crystal	space group	system	theory	result	measured
TaAl2	Cmmm	-	DFT (PBE)	computed band gap 0.00 eV	-
monoclinic PbBiBa2O6	C2/m, No. 12	-	SevenNet-l3i5 (machine-learned potential)	energy of formation -1.77 eV/atom	-
CaHgGeSe3	P-6	-	r2SCAN meta-GGA	lowest optical phonon at the zone centre (negative if imaginary) 35.23 cm⁻¹	-
MgCoSnO4	Pnma	-	PBE+U	net moment 0.43 μB/atom	-
trigonal NbTaCN	P3m1, No. 156	at 7.5 GPa	SCAN	volume 10.6 Å³/atom	-
tetragonal ZnLiPO4	I-4, No. 82	-1% uniaxial strain along [001]	DFT (PBEsol)	volume 11.8 Å³/atom	unstrained ZnLiPO4 (Cc): volume 12.02 Å³/atom (diffraction)
orthorhombic Zr2SnBaO6	Pmm2, No. 25	-1% biaxial strain in the (001) plane	DFT (PBEsol)	volume 14.4 Å³/atom	-
tetragonal CdZr2P2	P4mm, No. 99	at 10 GPa	DFT (PBE)	density of states within about 0.2 eV of the Fermi level 0.588 states/eV per atom	-